Simulation summary

NbLuSr$_2$O$_6$ double perovskite was studied in DFT-r2SCAN, where its slope of E$_g$ versus pressure equals -2.8 meV/GPa, its calculated change in band gap per unit volumetric strain equals 0.43 eV, its calculated V(∂E$_g$^dir/∂V) equals 0.43 eV and its bulk modulus under hydrostatic loading equals 154 GPa.
Experimentally, Sm2Zr2O7 (Fd-3m) has a bulk modulus of 173 GPa (ultrasonic pulse-echo). pyrochlore samarium zirconate was studied in DFT-r2SCAN (remark: 4f levels left out), where its slope of E$_g$ versus pressure equals -6.6 meV/GPa, its calculated change in band gap per unit volumetric strain equals 1.17 eV, its calculated V(∂E$_g$^dir/∂V) equals 1.55 eV and its bulk modulus under hydrostatic loading equals 178 GPa.